Calculated properties

Ba2BiVO6 (I4/m)
functional: LAK
remark: doubtful: it includes the strain energy of another functional's geometry
E_form: -2.54 eV/atom

ordered Cd0.5Zn0.5S0.5Se0.5 (P3m1, #156), -1.5% biaxial strain in the (0001) plane
functional: PET-OMat-S (machine-learned potential)
remark: without LO-TO splitting
maximum zone-center phonon frequency (no LO-TO splitting): 262 1/cm

zinc blende CdO, +0.75% biaxial strain in the (001) plane
functional: DFT (LDA)
wavenumber of the lowest-lying optical phonon at the Brillouin zone centre (negative if imaginary): 345.2 1/cm

ordered AlP0.25As0.75 (Pmm2, #25)
functional: PET-MAD-S 1.6 (machine-learned potential)
θ_D^el: 412.5 K

NaPO3 (R3m, #160), on the lattice of AgPO3
functional: DFT (LDA)
harmonic mean of the directional hole effective masses: 2.056 m₀

α-cristobalite SiO2
functional: DFT-PBEsol
harmonic mean of the directional hole effective masses: 1.893 m₀

Zr3NbTi4Si8 (Pmm2, #25)
functional: revPBE
volume: 16.4 Å^3/atom

AgBiO2 (P4mm, #99)
functional: DFT-PBE
remark: doubtful: the gap is so narrow that the bands may be crossed or inverted
calculated minimum direct band gap: 0.581 eV

Hf2CN (P4/mmm, #123), -2.4% biaxial strain in the (001) plane, other dimensions held
functional: DFT-PBEsol
wavenumber of the lowest-lying optical phonon at the Brillouin zone centre (negative if imaginary): 165.6 1/cm

Au3Ag3In2 (P-6m2, #187)
functional: DFT (LDA)
D(E) averaged from about 0.2 eV below to about 0.2 eV above E_F: 0.351 states/eV per atom

FeIr3PtNi3 (P-4m2, #115)
functional: PET-OMat-S (machine-learned potential)
E_form: -0.01 eV/atom

CsBiF4 (R-3m, #166), at 6 GPa
functional: DFT-r2SCAN
harmonic mean of the directional hole effective masses: 1.697 m₀

Co3Pd2Ge2Si3 (Cmmm), at 4 GPa
functional: DFT-PBEsol
D(E) averaged from about 0.2 eV below to about 0.2 eV above E_F: 0.522 states/eV per atom

marcasite-type RuSb2 (Pnnm), +1.2% biaxial strain in the (001) plane
functional: vdW-DF-C09
wavenumber of the lowest-lying optical phonon at the Brillouin zone centre (negative if imaginary): 87.68 1/cm

PdNi3Si4 (Pm, #6)
functional: DFT (LDA)
lattice constant a: 5.207 Å
unit-cell edge length b: 3.349 Å
length of lattice vector c: 5.646 Å
density ρ: 6.659 g/cm^3
average nearest-neighbor distance: 2.282 Å
lattice parameter β (conventional cell): 90.29 deg

HgIn2Se4 (I-4, #82), +1.5% biaxial strain in the (001) plane
functional: PET-MAD-S 1.6 (machine-learned potential)
volume: 29.8 Å^3/atom
experiment: unstrained HgIn2Se4 (I-4): volume = 28.00 Å³/atom (diffraction)